DFT results

| compound | symmetry | case | method | remark | result | measured |
|---|---|---|---|---|---|---|
| M'-YTaO<sub>4</sub> | - | N<sub>O</sub> (3-fold site), x_N = 12.5% | PBE | - | calculated largest energy gap near the Fermi level 2.525 eV; calculated HOMO-LUMO energy gap ΔE<sub>HL</sub> 0.576 eV | YTaO4 (P2/c): optical gap 5.1 eV (at an unstated temperature, from absorption and luminescence, on a powder) |
| monoclinic BeGeAsP | Pm, #6 | - | SevenNet-0 (machine-learned potential) | - | atomic volume 18.9 Å³ per atom | - |
| rhombohedral SnSi<sub>3</sub>CGe<sub>3</sub> | R3m, #160 | V<sub>Ge</sub><sup>×</sup> (site 1 of 3), 32 atoms per supercell | PBEsol | - | N(E) within ~0.4 eV of E<sub>F</sub> 0.182 states/eV per atom | - |
| CuPt-ordered InP<sub>0.5</sub>As<sub>0.5</sub>(11-20) slab | - | 4.2 Å thick film | PBE | doubtful: it includes the strain energy of another functional's geometry | surface energy γ 0.42 J m-2 | - |
| monoclinic Li<sub>4</sub>H<sub>8</sub>O<sub>4</sub>Br<sub>3</sub>Cl | Pm, #6 | - | PBEsol | - | aggregate shear-wave velocity V<sub>S</sub> 2.467 km s⁻¹; θ<sub>D</sub>^el 357.9 K | - |
| monoclinic ordered Hf<sub>0.5</sub>Zr<sub>0.5</sub>O<sub>2</sub> | P2<sub>1</sub>, #4 | - | PBEsol | doubtful | harmonic mean of the directional hole effective masses 2.684 m_e | - |
| AgAl | P-6m2 | (11-20) surface, 8.8 Å film | PBEsol | - | mean nearest-neighbour (NN) spacing 2.688 angstrom; film thickness t from the outermost nuclear positions 7.137 angstrom; min. internuclear distance 2.653 angstrom | - |
| orthorhombic NbTi<sub>3</sub>Si<sub>4</sub> | Pmmm, #47 | - | PBE | - | a-axis lattice constant 3.587 angstrom; cell length b 4.410 angstrom; unit cell dimension c 7.580 angstrom | - |
| cubic ordered Si<sub>0.125</sub>Ge<sub>0.875</sub> | P-43m, #215 | - | PBE | - | mixing energy relative to Ge and Si in the Fd-3m structure 9.302 meV atom⁻¹ | - |
| double perovskite Cs<sub>2</sub>AgSbCl<sub>6</sub> | Fm-3m, #225 | - | r²SCAN | doubtful: it includes the strain energy of another functional's geometry | ΔE<sub>f</sub> -1.52 eV/atom | - |
| wurtzite GaN(10-10) slab | - | 5.6 Å thick film | PBE | - | EA 3.91 eV | electron affinity 4.06 eV ((10-10) face, scanning tunnelling spectroscopy in vacuum) |
| B2 ScAg | Pm-3m, #221 | - | PBEsol | - | a-axis lattice constant 3.381 angstrom; crystallographic density D<sub>x</sub> 6.565 g cm⁻³; mean nearest-neighbour (NN) spacing 2.928 angstrom; min. internuclear distance 2.928 angstrom | a = 3.412 Å (experimental lattice constant quoted from earlier work) |